- Nb2B3 (Cmcm): PBEsol density 7.305 g/cm³, mean distance to the nearest neighbour 2.041 Å, lattice constant a 3.280 Å, lattice constant b 19.42 Å, lattice constant c 3.115 Å, mean distance from Nb to its 7 nearest neighbours 2.413 Å
- YTiGe (P4/nmm): r2SCAN volume 21.0 Å³ per atom; vs expt.: volume 20.85 Å³/atom (diffraction)
- ordered HfTaIn0.5Ga0.5 (P2/c), 2:2 superlattice: r2SCAN volume 19.2 Å³ per atom
- Y4GePTe2 (Cmmm): MS-B86bl (remark: doubtful: it includes the strain energy of another functional's geometry) formation energy -1.34 eV per atom